crystal & symmetry & case & observed & method & remark & result \\
\hline
Sn$_{3}$CuNi$_{3}$ & Cm & - & - & MACE-MPA-0 (machine-learned potential) & - & wavenumber of the lowest-lying optical phonon at the Brillouin zone centre (negative if imaginary) 58.30 cm^-1 \\
Sc$_{2}$S(10$\bar{1}$0) surface & P6$_{3}$/mmc & 14.8 Å thick layer & - & HSEsol & - & D(E) averaged from about 0.2 eV below to about 0.2 eV above E$_{F}$ 0.722 states/eV per atom \\
SnHgAg$_{2}$S$_{3}$Te(010) surface & Cm & 12.3 Å thick layer & - & hybrid DFT (HSE06) & - & calculated direct gap E$_{g}$,dir 1.692 eV \\
GaRh$_{2}$BaAs & I4mm & bismuth-on-arsenic substitution (Bi$_\text{As}$), substitution level 1/5 & - & optPBE-vdW & - & D(E) averaged from about 0.4 eV below to about 0.4 eV above E$_{F}$ 0.386 states/eV per atom \\
RuCoNi & C2/m & (100) surface, 20.9 Å film & - & SOGGA & doubtful & electron work function 4.53 eV \\
La$_{2}$GeS$_{5}$ & Pbam & - & La2GeS5 (P21/c): volume = 23.47 Å³/atom (diffraction) & DFT (r2SCAN) & - & mean atomic volume 21.9 Å³ per atom \\
Al$_{2}$Ta$_{3}$ & P4/mbm & - & - & HISS+SOC & - & D(E) averaged from about 0.2 eV below to about 0.2 eV above E$_{F}$ 0.247 states/eV per atom \\
ZrY$_{4}$N$_{5}$ & I4/m & neutral missing yttrium atom (V$_\text{Y}$), 30 atoms per supercell, pure elements as reference & - & MS-PBEl & doubtful: it includes the strain energy of another functional's geometry & formation energy E$_{f}$ 4.45 eV \\